monoclinic BiAl4Ni8Sb3 in Cm
functional: PET-OMat-S (machine-learned potential)
heat of formation: -0.27 eV per atom

monoclinic hafnium orthosilicate (HfSiO4) in P21/c
functional: GGA-PBEsol
heat of formation: -2.99 eV per atom
observed: HfSiO4 (I41/amd): formation enthalpy -2050 kJ/mol (powder, 298 K, drop solution calorimetry)

trigonal Al2Ru3Si in P-3m1
functional: PET-OMAD-S (machine-learned potential)
heat of formation: -0.72 eV per atom

orthorhombic NbWO4 in Cmmm
functional: r²SCAN
heat of formation: -2.35 eV per atom

monoclinic Hf3Se5Te in Cm, freestanding sheet, 1-layer
functional: GGA-PBEsol
remark: doubtful: it includes the strain energy of another functional's geometry
heat of formation: -1.25 eV per atom

PtSeTe in P3m1
functional: LDA
remark: doubtful: it includes the strain energy of another functional's geometry
heat of formation: -0.41 eV per atom

Ni3Pb2S2 in R-3m
functional: SevenNet-0 (machine-learned potential)
heat of formation: -0.32 eV per atom

triclinic ordered Ga2Se1.5S1.5 in P1
functional: PBE+D4
remark: doubtful: it includes the strain energy of another functional's geometry
heat of formation: -0.68 eV per atom

triclinic HgMgSi2S5O in P1
functional: r²SCAN+D3(BJ)
remark: doubtful: it includes the strain energy of another functional's geometry
heat of formation: -0.93 eV per atom

monoclinic YLaBe2O5 in Cc
functional: revTPSS
remark: doubtful: it includes the strain energy of another functional's geometry
heat of formation: -3.15 eV per atom

monoclinic ordered In0.5Ga0.5AlSe2.5S0.5 in Pm
functional: GGA-PBEsol
heat of formation: -0.64 eV per atom

CdZn3O4 in P3m1
functional: MACE-MPA-0 (machine-learned potential)
heat of formation: -1.43 eV per atom

monoclinic Ag6AsPS8 in Pm
functional: GGA-PBE
remark: doubtful: it includes the strain energy of another functional's geometry
heat of formation: -0.12 eV per atom

α-quartz germania
functional: GGA-PBE
heat of formation: -1.50 eV per atom
observed: formation enthalpy -537.6 kJ/mol (hexagonal)

monoclinic VHfSe4 in C2/m
functional: GGA-PBE
remark: doubtful: it includes the strain energy of another functional's geometry
heat of formation: -0.98 eV per atom

orthorhombic Au3PdSr2Ge4 in C222
functional: GGA-PBEsol
heat of formation: -0.58 eV per atom